First-principles data

In the lab, undoped ZrS3 (P21/m) shows a band gap of 2.0 eV (roughly, at an unstated temperature). We ran DD-RSH-CAM on lanthanum at the zirconium position in ZrS3 in P2_1/m (1 in 8) and found that its computed max. energy gap near EF is 1.576 eV, its net spin magnetisation per cell is 1 μ_B and its largest local spin magnetic moment μ_spin is 0.086 μ_B.
We ran rVV10 on a neutral Se-on-S antisite in Ga4Se3S in C2/m (32-atom cell) and found that its computed max. energy gap near EF is 0.545 eV and its computed energy gap between occupied and unoccupied states is 0.545 eV.
We ran N12-SX on arsenic at the nitrogen position (next to 1 Ge, 1 Hf and 2 Si) in HfGe3Si2N8 in C2/m (1 in 16) and found that its computed max. energy gap near EF is 1.603 eV and its computed energy gap between occupied and unoccupied states is 1.603 eV.
We ran B1WC on Ga5P4Sb in Cm and found that its computed max. energy gap near EF is 1.610 eV and its computed energy gap between occupied and unoccupied states is 1.610 eV.
Experimentally, undoped CaMoO4 (tetragonal scheelite, I41/a) has a band gap of 3.79 eV (powder, UV-vis diffuse reflectance). We ran DFT-HSE06 on Cr substituting for Ca in scheelite-type CaMoO4 in I41/a (1 in 4) and found that its computed max. energy gap near EF is 2.636 eV, its computed energy gap between occupied and unoccupied states is 2.636 eV, its net spin magnetisation per cell is 4 μ_B and its largest local spin magnetic moment μ_spin is 3.362 μ_B.
We ran vdW-DF2 on Cs substituting for Ra in RaSrHfSnO6 in F-43m (1 in 4) and found that its computed max. energy gap near EF is 3.078 eV and its computed energy gap between occupied and unoccupied states is 0.000 eV.
We ran DFT-HSE06 on sulfur at the oxygen position (site 2 of 2) in LuGe2TaO8 in I-4 (1 in 16) and found that its computed max. energy gap near EF is 3.800 eV and its computed energy gap between occupied and unoccupied states is 3.800 eV.
When sodium at the calcium position in ordered CsCaP0.5As0.5 in P4mm (1 in 8) is calculated with DD-r2SCANH, the computed max. energy gap near EF is 1.915 eV, the computed energy gap between occupied and unoccupied states is 0.494 eV, the net spin magnetisation per cell is 1 μ_B and the largest local spin magnetic moment μ_spin is 0.178 μ_B.